DFT results

Crystal & Space group & Theory & Remark & Result & experimental value \\
\hline
ZrNi2Si2 & I4/mmm & r2SCAN with spin–orbit coupling & not checked against measurements & electron-phonon mass enhancement parameter λ 0.299; λ$_{tr}$ (∥ a) 0.325; λ$_{tr}$ along the c axis 0.334; ω$_{log}$ 21.5 meV & - \\
Pt5AgSi & P4/mmm & r2SCAN meta-GGA & not checked against measurements & electron-phonon mass enhancement parameter λ 0.433; λ$_{tr}$ (∥ a) 0.415; λ$_{tr}$ along the c axis 0.446; ω$_{log}$ 10.7 meV & - \\
B2 OsAl & - & DFT (PBEsol) & not checked against measurements & electron-phonon mass enhancement parameter λ 0.435; λ$_{tr}$ 0.418; ω$_{log}$ 14.5 meV & - \\
Os & P63/mmc & r2SCAN meta-GGA & not checked against measurements & electron-phonon mass enhancement parameter λ 0.439; λ$_{tr}$ (∥ a) 0.512; λ$_{tr}$ along the c axis 0.474; ω$_{log}$ 19.8 meV & electron–phonon coupling constant = 0.39 (empirical, from tunnelling, Tc and specific heat) \\
Ta$_{2}$Si & I4/mcm & RPBE & not checked against measurements & electron-phonon mass enhancement parameter λ 0.386; λ$_{tr}$ (∥ a) 0.405; λ$_{tr}$ along the c axis 0.412; ω$_{log}$ 14.6 meV & - \\
CuAu$_{3}$ & Pm-3m & r2SCAN with spin–orbit coupling & not checked against measurements & electron-phonon mass enhancement parameter λ 0.244; λ$_{tr}$ 0.256; ω$_{log}$ 8.30 meV & - \\
ScCu2Si2 & I4/mmm & DFT (PBEsol) & not checked against measurements & electron-phonon mass enhancement parameter λ 0.161; λ$_{tr}$ (∥ a) 0.181; λ$_{tr}$ along the c axis 0.164; ω$_{log}$ 23.2 meV & - \\
Heusler LiRhGa$_{2}$ & - & DFT (PBEsol) & not checked against measurements & electron-phonon mass enhancement parameter λ 0.742; λ$_{tr}$ 0.776; ω$_{log}$ 10.5 meV & electron–phonon coupling constant = 0.52 (polycrystal, by McMillan's formula, inverted McMillan formula from Tc and the Debye temperature) \\